First-principles data

Compound	Space group	System	Theory	Result	expt.
Cu2NF	P-4m2	at 15 GPa	DFT-r2SCAN	density of states within about 0.2 eV of the Fermi energy 0.289 states/eV per atom; mean Fermi speed 3.791 10⁵ m/s	-
Co	Fm-3m	-	SCAN	density of states within about 0.2 eV of the Fermi energy 0.593 states/eV per atom; mean Fermi speed 5.550 10⁵ m/s; spin polarization around the Fermi energy -56.53 %; maximum local spin moment 1.911 μ_B	Co (cubic close-packed (fcc), nanocrystalline, Fm-3m): ordered moment = 1.8 μB (film, 21.6 nm, for Co, 300 K, SQUID magnetometry)
KSn2SbF2	P-6m2	at 2 GPa	LAK	density of states within about 0.2 eV of the Fermi energy 0.117 states/eV per atom	-
ZrSi3C3Sn	P3m1	-	DFT-PBEsol	density of states within about 0.2 eV of the Fermi energy 0.294 states/eV per atom	-